With r²SCAN, we obtain for CScTa (F-43m) a mean atomic volume of 15.3 Å³/atom.

Calculations on LaSi (Cmcm) with GGA-PBEsol yield a mean atomic volume of 24.7 Å³/atom. In experiments on LaSi (Pnma), the volume is 25.16 Å³/atom (diffraction).